Calculated properties

compound & space group & case & experiment & theory & remark & volume [Å3/atom] \\
\hline
Se & P3121 & +4.5% biaxial strain in the (0001) plane & unstrained Se (P3221): volume = 27.10 Å³/atom (diffraction) & PET-OMAD-S+D3(BJ) (machine-learned potential) & - & 23 \\
TaW$_{2}$MoSe$_{8}$ (tantalum tungsten molybdenum selenide) & P$\bar{6}$m2 & - & - & GFN1-xTB (tight binding) & - & 19 \\
scandium oxide (Sc$_{2}$O$_{3}$) & P$\bar{3}$m1 & - & Sc2O3 (Ia-3): volume = 11.89 Å³/atom (296 K, diffraction) & PBE & - & 11 \\
In$_{2}$B$_{2}$AsSb$_{3}$ & Imm2 & under 0.5 GPa & - & PBE & - & 24 \\
Ca-Mg-Tl compound Ca$_{6}$MgTl & R$\bar{3}$m & +3% biaxial strain parallel to (0001) & - & r2SCAN & - & 36 \\
Al$_{4}$In$_{4}$P$_{4}$Sb$_{3}$As & R3m & -0.5% biaxial strain parallel to (0001) & - & PBE & - & 27 \\
Fe-Co compound Fe$_{3}$Co$_{5}$ & Pmm2 & -0.8% biaxial strain parallel to (010) & - & PBEsol & doubtful & 10 \\
PbSrTi$_{2}$O$_{6}$ (lead strontium titanium oxide) & Amm2 & - & - & MACE-MPA-0 (machine-learned potential) & - & 14 \\
MgZnBi4O12 & Pm & -1.6% biaxial strain in the (001) plane & - & PBEsol & - & 13 \\
NaCl-type strontium selenide & - & - & volume = 30.23 Å³/atom (diffraction) & rev-vdW-DF2 & - & 31 \\
Mn-Co compound MnCo$_{3}$ & R$\bar{3}$m & - & - & PBEsol & - & 11 \\
Ba$_{2}$YCu$_{5}$S$_{6}$ (barium yttrium copper sulfide) & C2/m & - & - & PBE & - & 21 \\